Simulation summary

crystal	symmetry	case	theory	remark	result	observed
HfTa<sub>2</sub>Nb<sub>2</sub>Si<sub>5</sub>	R3m, no. 160	-	AM05	doubtful: it includes the strain energy of another functional's geometry	formation enthalpy -0.3 eV per atom	-
Na<sub>3</sub>YBr<sub>6</sub>	Fm-3m, no. 225	-	r2SCAN	doubtful	harmonic mean of the directional hole effective masses 1.395 m₀	-
B<sub>6</sub>N<sub>5</sub>Sb	R32, no. 155	-	rev-vdW-DF2	-	volumetric mass density 3.274 g/cc; mean nearest-neighbour distance 1.548 Å; unit-cell parameter a 4.741 Å; unit-cell parameter c 20.06 Å; mean distance between the antimony site and the 3 closest atoms 1.961 Å	-
GePb2C2Sn	Imm2	-	PET-MAD-S 1.6 (machine-learned potential)	-	compression modulus 71 GPa	-
ordered In<sub>0.75</sub>Al<sub>0.25</sub>P	R3m, no. 160	ε<sub>biax</sub> = +2% in the (0001) plane, all other strains zero	PBEsol	without LO-TO splitting	highest phonon wavenumber at q = 0 (without LO–TO splitting) 416 cm-1	-
TiNbAlC	P6<sub>3</sub>mc, no. 186	-	revPBE	-	density of states within about 0.4 eV of the Fermi energy 0.352 states/eV per atom	-
ordered Si<sub>0.5</sub>Ge<sub>2.5</sub>N<sub>4</sub>	Pm, no. 6	uniaxial strain ε = -0.75% along [001]	PBEsol	-	min. optical phonon freq. at Γ (imag. as negative) 106.4 cm-1	-
VZr<sub>2</sub>CN<sub>2</sub>	P3m1, no. 156	-	PBE	-	formation enthalpy -1.2 eV per atom	-
NdCo4B4	P42/n	-	PBE	-	mean atomic volume 10 Å³/atom	volume = 10.61 Å³/atom (diffraction)
TiCrCSi	R3m, no. 160	-	PBEsol	-	formation enthalpy -0.5 eV per atom	-
ordered W<sub>0.5</sub>Mo<sub>0.5</sub>	Cmmm, no. 65	-	PBE	-	maximum distance from Mo to its first-shell neighbors 2.749 Å	-
MnFePtNi	Pmm2, no. 25	-0.5% biaxial strain parallel to (001)	MACE-MPA-0 (machine-learned potential)	-	mean atomic volume 13 Å³/atom	-